compound; space group; method; remark; result; experiment
rhombohedral Mn₂ZrTiO₆; R3, #146; PET-OMat-S (machine-learned potential); -; "stiffness matrix element C44 45.84 GPa; Poisson's ratio (Voigt–Reuss–Hill average) 0.328; longitudinal sound velocity vl (polycrystalline) 6.716 km/s; isotropic aggregate VS 3.397 km/s; elastic-constant Debye temperature TD 495.9 K"; -
hexagonal WSi₂; P6₄22, #181; PET-OMat-S (machine-learned potential); -; stiffness matrix element C44 121.9 GPa; -
trigonal TaV₂MoCN₃; P3m1, #156; SevenNet-l3i5 (machine-learned potential); -; stiffness matrix element C44 100.2 GPa; -
tetragonal Fe₄Co₃Pd; P4/mmm, #123; PET-OMat-S (machine-learned potential); -; stiffness matrix element C44 104.8 GPa; -
WZ InP; -; SevenNet-l3i5 (machine-learned potential); -; "stiffness matrix element C44 32.14 GPa; Poisson's ratio (Voigt–Reuss–Hill average) 0.255; empirically estimated Vickers hardness 5.345 GPa; longitudinal sound velocity vl (polycrystalline) 4.847 km/s; isotropic aggregate VS 2.781 km/s; elastic-constant Debye temperature TD 308.7 K"; "InP (F-43m): longitudinal speed of sound 5.13 km/s; InP (sphalerite, F-43m): Knoop hardness 535 kgf/mm², or 5.25 GPa (H15 load); InP (zincblende, F-43m): Poisson's ratio 0.37 (single crystal, 300 K, stress and strain within (111) plane, derived from measured elastic constants, ultrasound velocity), transverse speed of sound 3.1 km/s (300 K), Debye temperature 420 K (273 K, calorimetric)"
ilmenite-type MgGeO₃; R3̄, #148; rigid-ion Morse (force field); -; "stiffness matrix element C44 63.87 GPa; Poisson's ratio (Voigt–Reuss–Hill average) 0.291; longitudinal sound velocity vl (polycrystalline) 7.992 km/s; isotropic aggregate VS 4.340 km/s; elastic-constant Debye temperature TD 670.8 K"; longitudinal speed of sound 7.97 km/s (ilmenite structure, polycrystal), transverse speed of sound 4.21 km/s (ilmenite structure, polycrystal)
trigonal W₃ReFe₈; P3m1, #156; SevenNet-0 (machine-learned potential); -; stiffness matrix element C44 54.63 GPa; -
KNa2AgO2; I4mm; MACE-MPA-0 (machine-learned potential); -; "stiffness matrix element C44 1.06 GPa; Poisson's ratio (Voigt–Reuss–Hill average) 0.401"; -
tetragonal Sr₂ZrCrO₆; P4/mmm, #123; PET-OMat-S (machine-learned potential); -; stiffness matrix element C44 81.07 GPa; -
tetragonal Hg₂ZnN₂; I4/mmm, #139; PET-MAD-S 1.6 (machine-learned potential); -; stiffness matrix element C44 18.10 GPa; -
tetragonal RbAgCuBr₄; I4̄m2, #119; PET-OMat-S (machine-learned potential); -; "stiffness matrix element C44 3.89 GPa; Poisson's ratio (Voigt–Reuss–Hill average) 0.280; longitudinal sound velocity vl (polycrystalline) 2.685 km/s; isotropic aggregate VS 1.484 km/s; elastic-constant Debye temperature TD 147.8 K"; -
cubic Mn₄N; Pm3̄m, #221; PBEsol; doubtful; "stiffness matrix element C44 138.8 GPa; maximum atom-resolved spin moment 3.048 μB"; ordered moment 3.85 μB (ε, for Mn, 77 K, corner site Mn I (0,0,0), neutron diffraction)
Hg2Mg2S3Se; P3m1; SevenNet-l3i5 (machine-learned potential); -; "stiffness matrix element C44 13.60 GPa; Poisson's ratio (Voigt–Reuss–Hill average) 0.353; longitudinal sound velocity vl (polycrystalline) 3.733 km/s; isotropic aggregate VS 1.780 km/s; elastic-constant Debye temperature TD 200.9 K"; -
GaAlP2; R3m; PET-OMAD-S+D3(BJ) (machine-learned potential); -; "stiffness matrix element C44 38.14 GPa; Poisson's ratio (Voigt–Reuss–Hill average) 0.282; empirically estimated Vickers hardness 6.614 GPa; longitudinal sound velocity vl (polycrystalline) 6.577 km/s; isotropic aggregate VS 3.625 km/s; elastic-constant Debye temperature TD 444.9 K"; -
rhombohedral NaAgTa₂O₆; R3, #146; MACE-MPA-0 (machine-learned potential); -; "stiffness matrix element C44 56.95 GPa; Poisson's ratio (Voigt–Reuss–Hill average) 0.279; longitudinal sound velocity vl (polycrystalline) 5.387 km/s; isotropic aggregate VS 2.980 km/s; elastic-constant Debye temperature TD 427.3 K"; -
Sn3S2Se; P-3m1; PBEsol; -; "stiffness matrix element C44 51.08 GPa; Poisson's ratio (Voigt–Reuss–Hill average) 0.276; longitudinal sound velocity vl (polycrystalline) 4.206 km/s; isotropic aggregate VS 2.341 km/s; elastic-constant Debye temperature TD 267.1 K"; -
Cr; Im-3m; PBE; -; "stiffness matrix element C44 102.2 GPa; Poisson's ratio (Voigt–Reuss–Hill average) 0.288; longitudinal sound velocity vl (polycrystalline) 7.582 km/s; isotropic aggregate VS 4.133 km/s; elastic-constant Debye temperature TD 607.3 K"; C44 100.8 GPa (bcc, single crystal, 298 K), Poisson's ratio 0.209 (polycrystal), longitudinal speed of sound 6.65 km/s (polycrystal, 293 K), transverse speed of sound 4.03 km/s (polycrystal, 293 K), Debye temperature 630 K (calorimetric, low-temperature limit)
rhombohedral InScO₃; R32, #155; MACE-MPA-0 (machine-learned potential); -; "stiffness matrix element C44 68.09 GPa; Poisson's ratio (Voigt–Reuss–Hill average) 0.313; longitudinal sound velocity vl (polycrystalline) 6.789 km/s; isotropic aggregate VS 3.544 km/s; elastic-constant Debye temperature TD 506.7 K"; -
rock-salt VC; Fm3̄m, #225; SCAN; -; "stiffness matrix element C44 247.4 GPa; Poisson's ratio (Voigt–Reuss–Hill average) 0.203; longitudinal sound velocity vl (polycrystalline) 10.67 km/s; isotropic aggregate VS 6.513 km/s; elastic-constant Debye temperature TD 1033 K"; Poisson's ratio 0.22 (cubic)
CuAu-ordered In₀.₅Ga₀.₅P; -; GFN1-xTB (tight binding); -; "stiffness matrix element C44 42.22 GPa; Poisson's ratio (Voigt–Reuss–Hill average) 0.305; empirically estimated Vickers hardness 4.881 GPa; longitudinal sound velocity vl (polycrystalline) 5.207 km/s; isotropic aggregate VS 2.757 km/s; elastic-constant Debye temperature TD 317.8 K"; -
Ba-I; -; r²SCAN; -; "stiffness matrix element C44 9.28 GPa; Poisson's ratio (Voigt–Reuss–Hill average) 0.206; longitudinal sound velocity vl (polycrystalline) 2.170 km/s; isotropic aggregate VS 1.321 km/s; elastic-constant Debye temperature TD 108.2 K"; C44 10 GPa (bcc), Poisson's ratio 0.28 (bcc, polycrystal, derived from measured elastic moduli), longitudinal speed of sound 2080 m/s (295 K), transverse speed of sound 1160 m/s (W type (bcc)), Debye temperature 110 K (bcc)
trigonal AlYO₃; P3m1, #156; SevenNet-l3i5 (machine-learned potential); -; "stiffness matrix element C44 39.54 GPa; Poisson's ratio (Voigt–Reuss–Hill average) 0.292; longitudinal sound velocity vl (polycrystalline) 5.652 km/s; isotropic aggregate VS 3.064 km/s; elastic-constant Debye temperature TD 437.3 K"; "AlYO3 (Pnma): longitudinal speed of sound 8.127 km/s (isotropic value from measured K); AlYO3 (perovskite structure, Pnma): transverse speed of sound 4.57 km/s (polycrystal)"
rhombohedral MgSnN₂; R3m, #160; revPBE+D3(BJ); -; stiffness matrix element C44 42.12 GPa; -
trigonal V₆PN₂; P312, #149; PET-OMAD-S (machine-learned potential); -; stiffness matrix element C44 130.5 GPa; -